Within GGA-PBEsol, Na6CS (space group P-6m2) is found to have a lattice parameter a of 4.772 Å, a unit-cell parameter c of 8.553 Å, a ρ of 1.792 g/cm3 and a mean NN distance of 2.640 Å. MoNbAg2Al4 (space group Pmm2) was studied in GGA-PBEsol, where its lattice parameter a equals 3.847 Å, its cell length b equals 3.923 Å, its unit-cell parameter c equals 8.434 Å, its ρ equals 6.685 g/cm3, its mean NN distance equals 2.742 Å and its minimum first-shell coordination distance d_min of Ag equals 2.734 Å. Within GGA-PBE, Ta3Ru2Rh2Co5 (space group Pmm2) ((001) biaxial strain, ε = +3%) is found to have a lattice parameter a of 3.877 Å, a cell length b of 3.883 Å, a unit-cell parameter c of 10.89 Å, a ρ of 12.61 g/cm3, a mean NN distance of 2.644 Å and a minimum first-shell coordination distance d_min of Rh of 2.647 Å. Within GGA-PBE, NiCu2Zn (space group P4/mmm) (uniaxial strain ∥ [001]: -1.5%) is found to have a lattice parameter a of 3.622 Å, a unit-cell parameter c of 3.651 Å, a ρ of 8.707 g/cm3, a mean NN distance of 2.561 Å, a minimum first-shell coordination distance d_min of Ni of 2.561 Å and a maximum first-shell bond length around nickel of 2.571 Å. Experiment gives unstrained NiCu2Zn (P4/mmm) a = 3.635, c = 3.635 Å (diffraction). Cd2ZnS2Se (space group I-4m2) was studied in GGA-PBEsol, where its lattice parameter a equals 4.051 Å, its unit-cell parameter c equals 17.44 Å, its ρ equals 5.028 g/cm3, its mean NN distance equals 2.456 Å, its minimum first-shell coordination distance d_min of Zn equals 2.361 Å and its maximum first-shell bond length around zinc equals 2.361 Å. Within GGA-PBE, In3GaAlSb5 (space group P1) (Cm ordering, 37% unlike pairs) is found to have a lattice parameter a of 4.567 Å, a cell length b of 7.923 Å, a unit-cell parameter c of 10.25 Å, a ρ of 5.147 g/cm3 and a mean NN distance of 2.767 Å. BiSb3Te6 (space group Cm) ((100) biaxial strain, ε = +2.4%) was studied in PBE+D3(BJ), where its lattice parameter a equals 19.61 Å, its cell length b equals 4.403 Å, its unit-cell parameter c equals 7.636 Å, its ρ equals 6.804 g/cm3, its mean NN distance equals 3.057 Å and its minimum first-shell coordination distance d_min of Bi equals 3.092 Å. Within GGA-PBEsol, Ti4N4SO (space group Cm) is found to have a lattice parameter a of 5.882 Å, a cell length b of 10.57 Å, a unit-cell parameter c of 5.341 Å, a ρ of 2.955 g/cm3, a mean NN distance of 1.907 Å and a ∠(a, c) of the conventional cell of 91.21 °.